Computed values

## Ni6In2N (Fm-3m)
SevenNet-0 (machine-learned potential) results
Voigt–Reuss–Hill shear modulus: 42.17 GPa
Hill-averaged Young's modulus: 117.7 GPa
elastic modulus C11: 235.2 GPa
elastic modulus C12: 164.4 GPa
elastic modulus C44: 47.41 GPa
Poisson's ratio from the Hill-averaged bulk and shear moduli: 0.396

## Al3 As8 Ga1 Sr6 (P1, triclinic)
PET-OMAD-S+D3(BJ) (machine-learned potential) results
Voigt–Reuss–Hill shear modulus: 29.76 GPa
Hill-averaged Young's modulus: 74.61 GPa
maximum phonon frequency at Γ (simulation cell): 358.4 cm⁻¹
energy of mixing ΔE_mix (reference states: Sr3Ga2As4 and Sr3Al2As4, both in space group C2/c): -0.423 meV per atom
Poisson's ratio from the Hill-averaged bulk and shear moduli: 0.254
polycrystalline P-wave velocity: 4.391 km/s

## Al1 Na1 O6 Ta1 Ti1 (R3, rhombohedral)
DFT (PBEsol) results
Voigt–Reuss–Hill shear modulus: 70.16 GPa
Hill-averaged Young's modulus: 178.4 GPa
maximum site-projected spin moment: 0.554 μB
energy of mixing ΔE_mix (reference states: NaAl2TaO6 and NaTi2TaO6, both in space group R-3): 20.14 meV per atom
Poisson's ratio from the Hill-averaged bulk and shear moduli: 0.271
polycrystalline P-wave velocity: 6.428 km/s

## Cd4 Mg2 S3 Se2 Te1 (Cm, monoclinic)
PET-OMAD-S (machine-learned potential) results
Voigt–Reuss–Hill shear modulus: 15.01 GPa
Hill-averaged Young's modulus: 40.99 GPa
maximum phonon frequency at Γ (simulation cell): 348.1 cm⁻¹
energy of mixing ΔE_mix (reference states: Mg2Cd4Se5Te and Mg2Cd4S5Te, both in space group Cm): -2.932 meV per atom
Poisson's ratio from the Hill-averaged bulk and shear moduli: 0.365
polycrystalline P-wave velocity: 3.937 km/s

## MnP-type NiSi (Pnma, orthorhombic)
PET-OMat-S (machine-learned potential) results
Voigt–Reuss–Hill shear modulus: 62.53 GPa
Hill-averaged Young's modulus: 166.5 GPa
Poisson's ratio from the Hill-averaged bulk and shear moduli: 0.331
polycrystalline P-wave velocity: 6.455 km/s
polycrystalline transverse sound velocity: 3.243 km/s
Debye temperature ΘD from the average sound velocity: 471.4 K
experiment: Debye temperature 497 K (single crystal, calorimetric, T^3 term of the low-temperature specific heat); NiSi (Pnma): Young's modulus 132 GPa (average for polycrystalline thin film)

## Si2 Ta2 Ti1 (P4/mbm, tetragonal)
PET-OMat-S (machine-learned potential) results
Voigt–Reuss–Hill shear modulus: 116.8 GPa
Hill-averaged Young's modulus: 289.9 GPa
elastic modulus C11: 329.1 GPa
elastic modulus C12: 101.4 GPa
elastic modulus C13: 128.2 GPa
elastic modulus C33: 309.1 GPa

## MnCo2NiPt4 (Fmm2)
MACE-MPA-0 (machine-learned potential) results
Voigt–Reuss–Hill shear modulus: 71.24 GPa
Hill-averaged Young's modulus: 191.5 GPa
maximum phonon frequency at Γ (simulation cell): 220.2 cm⁻¹
energy of mixing ΔE_mix (reference states: MnCo2Ni5 and MnCo2Pt5, both in space group Fmm2): -32.61 meV per atom
Poisson's ratio from the Hill-averaged bulk and shear moduli: 0.344
polycrystalline P-wave velocity: 4.450 km/s

## Pt3PdNi4 (P4mm)
PET-OMat-S (machine-learned potential) results
Voigt–Reuss–Hill shear modulus: 78.55 GPa
Hill-averaged Young's modulus: 209.0 GPa
elastic modulus C11: 328.1 GPa
elastic modulus C12: 138.3 GPa
elastic modulus C13: 171.3 GPa
elastic modulus C33: 239.6 GPa